Crystal, Space group, Case, Method, Calculated band gap [eV], experiment
MgZn2O3, P3m1, +1.5% biaxial strain in the (0001) plane, DFT-PBEsol, 1.19, "MgZn2O3 (alloy, P63mc): band gap 3.99 eV (film, optical transmission)"
Zr3PtPd2Al3, "P-62m, no. 189", -, hybrid DFT (HSE06), 0.00, -
Ga3AlSb4, Pmm2, -, DFT-PBEsol, 0.30, -
Al2S3, "Cc, no. 9", -, hybrid DFT (HSE06), 4.01, Al2S3 (wurtzite): band gap 4.1 eV (298 K)